{"formula": "YSeH", "sg": "P-6m2", "case": "-1.2% uniaxial strain along [11-20]", "xc": "PBEsol", "c-axis lattice parameter [Å]": 3.853, "density ρ [g cm⁻³]": 5.908, "mean nearest-neighbor separation [Å]": 2.414, "minimum first-shell distance around H [Å]": 2.172, "distance from H to its farthest first-shell neighbor [Å]": 2.188, "mean ε_trans [%]": 0.243, "expt.": "unstrained YSeH (P-6m2): c = 3.888 Å"}
{"formula": "Hg2BiBr", "sg": "R-3m", "case": "at 2 GPa", "xc": "PBE", "remark": "doubtful", "c-axis lattice parameter [Å]": 21.98}